How well do first-principles methods describe CaMn2Sb2 (P-3m1)?

Lattice constant a: calculated: GGA-PBE 4.457 Å; GGA-PBEsol 4.355 Å | experiment: 4.536 Å (single crystal, single-crystal XRD)
Lattice constant c: calculated: GGA-PBEsol 7.368 Å; GGA-PBE 7.464 Å | experiment: 7.456 Å (single crystal, 120 K, single-crystal XRD); 7.493 Å (single crystal, single-crystal XRD)
Bulk modulus: calculated: r2SCAN+rVV10 48 GPa | experiment: 42 GPa (single crystal, single-crystal XRD in a diamond anvil cell below 5.4 GPa)